Calculated properties

formula, space group, system, lab value, functional, remark, theoretical direct band gap [eV]
monoclinic ordered SnS0.5Se0.5, "P2_1/m, #11", "atomically thin sheet, 2 monolayers", -, DFT (LDA), -, 0.959
gallium(III) antimonide, -, "(110) surface plane, film 4.3 angstroms in thickness", "bulk GaSb (F-43m): band gap = 0.8 eV (80 K, optical absorption edge)", PBE0@PBE, -, 2.607
CuInPI, R3m, "(11-20) surface, 10.3 Å film", -, HSE06+D4, -, 1.816
tetragonal silicon(IV) sulfide, "I-42d, #122", -, -, GLLB-SC, -, 5.155
rhombohedral ordered Mg0.5Zn0.5O, "R-3m, #166", "(11-20) surface plane, film 9.1 angstroms in thickness", "Mg0.5Zn0.5O (alloy, P63mc): band gap = 4.5 eV (film)", PBE+D3(BJ), -, 1.073
monoclinic In6TeSSe4, "Cm, #8", "atomically thin sheet, 1 layer thick", -, PBE+D3(BJ), -, 1.533
trigonal ordered Ga0.5Al0.5N, "P3m1, #156", "(11-20) surface plane, film 9.4 angstroms in thickness", -, HSE06@PBE, -, 3.622
monoclinic ordered In0.2Ga0.8As0.6Sb0.4, "Cm, #8", "(010) surface plane, film 6.3 angstroms in thickness", -, DFT-PBEsol, doubtful: the gap is so narrow that the bands may be crossed or inverted, 0.448
6R-lead diiodide, "R-3m, #166", "atomically thin sheet, 4 monolayers", "PbI2 (P63mc): optical gap = 2.58 eV (nanostructure, 3 layers, 3 nm, 4 K, exciton photoluminescence peak wavelength)", DFT-HSE06, -, 3.018
YbMg2Sb2, P-3m1, "(0001) surface, 14.8 Å film", -, HSE03, 4f levels left out, 2.175
monoclinic In4Ga2Se5S, "Cm, #8", "atomically thin sheet, 1 layer thick", -, HSE06@PBE, -, 2.567
thortveitite (scandium pyrosilicate), "C2/m, #12", "(110) surface plane, film 15.4 angstroms in thickness", -, DFT-PBEsol, -, 3.963
BeZnSe2, P3m1, "(11-20) surface, 3.9 Å film", -, GLLB-SC, -, 5.548
tetragonal cadmium indium selenide, "I-42m, #121", "(101) surface plane, film 10.6 angstroms in thickness", "bulk CdIn2Se4 (α, P-42m): smallest direct gap = 1.73 eV (absorption edge)", revTPSS, -, 1.204
HfZr2S6, C2/m, "sheet, 1 layer", -, HSE06@PBE, -, 2.271
wurtzite zinc telluride, -, "(10-10) surface plane, film 3.8 angstroms in thickness", "ZnTe (P63mc): band gap = 2.3 eV (nanostructure, micro-photoluminescence of single nanowires at room temperature)", WC, -, 2.270